{"compound": "RbHg4As3", "space_group": "No. 123", "method": "DFT (PBE)", "density [g/cm³]": 8.365, "mean distance to the nearest neighbour [Å]": 2.911, "mean distance from the Rb site to its 16 nearest neighbours [Å]": 3.771}
{"compound": "ordered Sn0.25Si0.25Ge0.5", "space_group": "No. 186", "system": "(0001) plane strained biaxially by +0.8%", "method": "MACE-MPA-0 (machine-learned potential)", "energy relative to the unstrained cell [meV/atom]": 1.234, "mean in-plane stress, positive in tension [GPa]": 0.954}
{"compound": "BaS", "space_group": "No. 194", "system": "+0.8% uniaxial deformation along [1-100]", "method": "DFT (PBE)", "energy relative to the unstrained cell [meV/atom]": 0.320, "uniaxial stress, positive in tension [GPa]": 0.384}
{"compound": "InGaNAs", "space_group": "No. 156", "system": "+2.4% uniaxial deformation along [0001]", "method": "DFT (PBEsol)", "mean transverse strain [%]": -0.521}
{"compound": "Li6NBr3", "space_group": "No. 225", "system": "at 12 GPa", "method": "GW (G0W0 from PBE)", "calculated smallest direct gap [eV]": 3.775}
{"compound": "Mn3CoNi4", "space_group": "Cmmm", "system": "+1.6% biaxial strain in the (001) plane, other dimensions held", "method": "DFT (PBE)", "remark": "doubtful", "density of states within about 0.2 eV of the Fermi level [states/eV per atom]": 0.852, "spin polarisation near the Fermi level [%]": -42.08, "energy relative to the unstrained cell [meV/atom]": 6.795}
{"compound": "MgGa2GeN4", "space_group": "No. 82", "system": "(001) plane strained biaxially by +0.75%", "method": "HSE06@PBE", "calculated band gap [eV]": 3.21}
{"compound": "CoPtSSe", "space_group": "No. 187", "method": "r2SCAN meta-GGA", "remark": "not the ground state; doubtful: it includes the strain energy of another functional's geometry", "energy of formation [eV per atom]": -0.12}
{"compound": "MoReS4", "system": "sheet, in-plane ε_xx = ε_yy = -1.6%", "method": "LDA+SOC", "work function [eV]": 4.79}
{"compound": "LiCuCl2", "space_group": "No. 166", "system": "at 9 GPa", "method": "r²SCAN+D3(BJ)", "mean electron mass [electron masses]": 0.77}
{"compound": "B2 CoAl", "space_group": "Pm-3m", "method": "r2SCAN meta-GGA", "volume [Å³ per atom]": 11.3}
{"compound": "C", "system": "sheet", "method": "BLYP", "remark": "doubtful", "work function [eV]": 3.94}
{"compound": "wurtzite CdSe", "space_group": "No. 186", "method": "DFT-LDA", "mean electron mass [electron masses]": 0.06, "measured": "electron mass 0.13 m_e (mean value)"}
{"compound": "rutile NbO2", "space_group": "No. 136", "method": "SevenNet-0 (machine-learned potential)", "volume [Å³ per atom]": 12.2, "measured": "NbO2 (I41/a): volume 11.71 Å³/atom (diffraction)"}
{"compound": "Lu2TaNbO8", "space_group": "Immm", "method": "HSE06@PBE", "calculated band gap [eV]": 4.41}
{"compound": "InLiO", "space_group": "P4/mmm", "system": "-0.75% biaxial strain in the (001) plane", "method": "r2SCAN meta-GGA", "volume [Å³ per atom]": 13.1}
{"compound": "YIn2N3", "space_group": "No. 15", "method": "LDA (VWN)", "calculated band gap [eV]": 0.89}
{"compound": "Pt2Ge", "space_group": "P63/mmc", "system": "at 1.5 GPa", "method": "revPBE", "density of states within about 0.2 eV of the Fermi level [states/eV per atom]": 0.538}
{"compound": "ZrTaTi6Si8", "space_group": "Pmm2", "system": "at 4 GPa", "method": "r2SCAN meta-GGA", "lattice constant a [Å]": 3.622, "lattice constant b [Å]": 7.596, "lattice constant c [Å]": 8.504, "density [g/cm³]": 5.565, "mean distance to the nearest neighbour [Å]": 2.614, "shortest distance from Ti to its first shell of neighbours [Å]": 2.568}
{"compound": "ordered In0.75Ga0.25Se", "space_group": "No. 156", "system": "biaxially strained by -3% in the (0001) plane, cell otherwise fixed", "method": "PBE+D3(BJ)", "mean distance to the nearest neighbour [Å]": 2.587, "shortest distance from In to its first shell of neighbours [Å]": 2.610, "longest distance from In to its first shell of neighbours [Å]": 2.770}
{"compound": "HfO2", "space_group": "No. 137", "system": "(110) plane strained biaxially by +2%", "method": "HSE06@PBE", "calculated band gap [eV]": 6.44, "measured": "unstrained HfO2 (phase not stated): band gap 5.8 eV (approximate)"}
{"compound": "CrFeNi2P2", "space_group": "P-62m", "system": "-3% biaxial strain in the (0001) plane", "method": "PET-OMat-S (machine-learned potential)", "energy relative to the unstrained cell [meV/atom]": 15.42, "mean in-plane stress, positive in tension [GPa]": -8.844}
{"compound": "GeBiSbTe4", "system": "sheet, in-plane ε_xx = ε_yy = +1%", "method": "HSE06@PBE", "remark": "doubtful: the k-points may have missed a band edge, or a crossing of bands", "calculated band gap [eV]": 0.62}
{"compound": "1T-TaS2", "space_group": "No. 164", "system": "-0.5% uniaxial deformation along [1-100]", "method": "PBE+D3(BJ)", "volume [Å³ per atom]": 18.4, "measured": "unstrained TaS2 (Fmm2): volume 35.06 Å³/atom (diffraction)"}
{"compound": "ordered Mg0.25Cd0.75S0.5Se0.5", "space_group": "No. 8", "system": "(001) plane strained biaxially by -1%", "method": "DFT (PBEsol)", "hole mass (harmonic mean over directions) [m_e]": 0.265, "energy relative to the unstrained cell [meV/atom]": 1.122, "mean in-plane stress, positive in tension [GPa]": -0.609}
{"compound": "BiSb3Te6", "system": "sheet, in-plane ε_xx = ε_yy = +1%", "method": "DFT (PBEsol)", "ionization potential [eV]": 5.11}
{"compound": "MgHgZnSe3", "space_group": "P3m1", "method": "SevenNet-l3i5 (machine-learned potential)", "volume [Å³ per atom]": 21.7}
{"compound": "Zr3TiNb2N6", "space_group": "Pm", "system": "+1% uniaxial strain along [100]", "method": "PET-OMAD-S (machine-learned potential)", "volume [Å³ per atom]": 11.0}
{"compound": "Fe2GeC4", "space_group": "No. 227", "system": "constrained to the Fe2GeO4 lattice", "method": "DFT (PBEsol)", "mean distance to the nearest neighbour [Å]": 1.969, "mean distance from the C site to its first shell of neighbours [Å]": 1.955}
{"compound": "ε-TiH2", "space_group": "I4/mmm", "method": "revPBE", "remark": "without LO-TO splitting", "top optical phonon [cm⁻¹]": 1312}
{"compound": "ordered In0.6Ga0.4As0.2Sb0.8", "space_group": "No. 160", "method": "DFT (PBEsol)", "remark": "doubtful", "density of states within about 0.2 eV of the Fermi level [states/eV per atom]": 0.070}
{"compound": "InAlSb2", "space_group": "R3m", "method": "DFT (PBEsol)", "shear modulus (Hill average) [GPa]": 24.48, "Young's modulus (Hill average) [GPa]": 62.74, "elastic constant C11 [GPa]": 84.82, "elastic constant C12 [GPa]": 31.52, "elastic constant C13 [GPa]": 26.73}